Calculated properties

Sn4GeSe10 [P-3m1], +1.2% uniaxial strain along [1-100] / PBE+D3(BJ) / lattice constant a: 3.825 Å / lattice constant c: 29.66 Å / density: 5.950 g/cm³ / mean distance to the nearest neighbour: 2.698 Å / shortest distance from Se to its first shell of neighbours: 2.626 Å / longest distance from Se to its first shell of neighbours: 2.730 Å
orthorhombic AlAsInP [Pmm2] / MACE-MPA-0 (machine-learned potential) (remark: without LO-TO splitting) / highest zone-center phonon: 382 cm-1
MgSnO2 [P4/nmm] / SCAN (remark: doubtful) / electron effective mass: 0.37 m_e
Zr3Sn [Fm-3m], +3% uniaxial strain along [111] / GGA-PBEsol / lowest optical phonon at the zone centre (negative if imaginary): 110.8 cm⁻¹
α-quartz germanium dioxide [P3_221], biaxially strained by +3% in the (0001) plane / GW (G₀W₀@PBEsol) / calculated band gap: 5.9 eV [experiment: unstrained GeO2 (hexagonal, quartz type, P3121): band gap 6.6 eV]
orthorhombic palladium gold bismuth antimonide PdAuBi4Sb4 [C222] / GGA-PBEsol / density of states within about 0.2 eV of the Fermi level: 0.537 states/eV per atom
orthorhombic zinc metatitanate [Imma] / CHGNet 0.3.0 (machine-learned potential) / lowest optical phonon at the zone centre (negative if imaginary): -223.5 cm⁻¹
tetragonal La2NP [P4/mmm], lattice parameters set to Y2PN values / GGA-PBE / elastic Debye temperature: 361.7 K
Ba2BiTaO6 [P4/mmm], at 16 GPa / DFT-LDA / volume: 14 Å³/atom
cubic perovskite cesium lead iodide / GGA-PBEsol / Poisson's ratio (Hill average): 0.312 / longitudinal speed of sound in a polycrystal: 2.366 km/s / transverse speed of sound in a polycrystal: 1.236 km/s / elastic Debye temperature: 112.5 K
orthorhombic potassium lanthanum chromium oxide KLaCrO3 [Imm2] / r²SCAN (remark: not the ground state) / magnetic moment: 0.7 μB/atom
monoclinic O9P2Te2 [Cc], +0.5% [100] uniaxial strain / GGA-PBEsol / lattice constant a: 5.405 Å / lattice constant b: 13.63 Å / lattice constant c: 9.613 Å / density: 4.444 g/cm³ / mean distance to the nearest neighbour: 1.640 Å / shortest distance from O to its first shell of neighbours: 1.551 Å [experiment: O9P2Te2 (Cc): a = 5.382, b = 13.699, c = 9.587 Å (single crystal, 298 K, single-crystal X-ray diffraction, on the paper's own axes)]
orthorhombic lithium molybdenum iron phosphide Li4MoFe3P4 [Amm2], biaxially strained by -2% in the (100) plane / GGA-PBE / lattice constant a: 3.731 Å / lattice constant b: 7.349 Å / lattice constant c: 12.03 Å / density: 4.180 g/cm³ / mean distance to the nearest neighbour: 2.350 Å / shortest distance from P to its first shell of neighbours: 2.216 Å
monoclinic chromium telluride Cr3Te4 [C2/m], spin-polarized, FM / HSE / calculated band gap: 0.0 eV
orthorhombic AsIn2Sb [Pmc2_1] / PET-OMat-S (machine-learned potential) / energy relative to the P3m1 order: -10.68 meV/atom
rhombohedral cadmium indium aluminum oxide CdInAlO4 [R3m] / GGA-PBEsol / hole mass (harmonic mean over directions): 2.610 m_e / shear modulus (Hill average): 38.63 GPa / Young's modulus (Hill average): 107.3 GPa / elastic constant C11: 216.3 GPa / elastic constant C12: 119.9 GPa
orthorhombic lead metastannate [Amm2] / GGA-PBE / longest distance from Pb to its first shell of neighbours: 2.656 Å
tetragonal Mg2N4SiSn [I-42m] / GGA-PBEsol / energy relative to the I-4 order: 25.52 meV/atom
tetragonal platinum boride Pt5B [I4/mmm] / GGA-PBE / density of states within about 0.2 eV of the Fermi level: 0.666 states/eV per atom
orthorhombic AlAs2In2Sb [Imm2] / GGA-PBE / bulk modulus: 49 GPa
stishovite (silica), -1.2% [110] uniaxial strain / HSE06@PBE / calculated smallest direct gap: 7.263 eV [experiment: unstrained SiO2 (P42/mnm): optical gap 8.75 eV (single crystal, 290 K, optical absorption threshold)]
orthorhombic tungsten molybdenum nitride WMoN2 [Pnnm] / GGA-PBEsol (remark: doubtful: the cells may differ in a second way, such as a distortion that only some of them made, so their differences needn't come from the stated change) / density of states within about 0.4 eV of the Fermi level: 0.445 states/eV per atom / energy relative to the Cm order: 6.147 meV/atom
simple cubic antimony / GGA-PBE / volume: 30 Å³/atom [experiment: volume 31.55 Å³/atom (diffraction)]
monoclinic CGe5Si4Sn2 [Cm] / PET-MAD-S 1.6 (machine-learned potential) (remark: without LO-TO splitting) / highest zone-center phonon: 565 cm-1
tetragonal ILaNaP [P4/mmm] / PBE+D3 / elastic constant C44: 15.64 GPa / Poisson's ratio (Hill average): 0.256 / longitudinal speed of sound in a polycrystal: 4.305 km/s / transverse speed of sound in a polycrystal: 2.465 km/s / elastic Debye temperature: 264.0 K
cubic barium titanate [Pm-3m], biaxially strained by +0.8% in the (110) plane / CHGNet 0.3.0 (machine-learned potential) / volume: 13 Å³/atom [experiment: unstrained BaTiO3 (Pm-3m): volume 12.87 Å³/atom (diffraction)]
InGaSe2, sheet / MS2 / calculated band gap: 2.0 eV
tetragonal calcium fluoride [P4_2/mnm], under biaxial strain of +3.6% in the (001) plane, other dimensions fixed / GW (G₀W₀@PBEsol) / calculated band gap: 10.1 eV [experiment: unstrained CaF2 (Fm-3m): band gap 12.0 eV (298 K)]
tetragonal gadolinium scandium aluminum oxide Gd2ScAlO6 [P4/mmm] / GGA-PBE / largest spin moment on one atom: 6.765 μB
trigonal HgMg3S2Se2 [P3m1] / GGA-PBEsol / lowest optical phonon at the zone centre (negative if imaginary): 28.00 cm⁻¹
hexagonal scandium gold germanide ScAuGe [P6_3mc], biaxially strained by +2% in the (11-20) plane / GGA-PBEsol / energy relative to the unstrained cell: 6.764 meV/atom / mean in-plane stress, positive in tension: 2.884 GPa
alpha-strontium disilicide / r²SCAN / calculated band gap: 0.0 eV [experiment: band gap 0.04 eV (infrared optical conductivity)]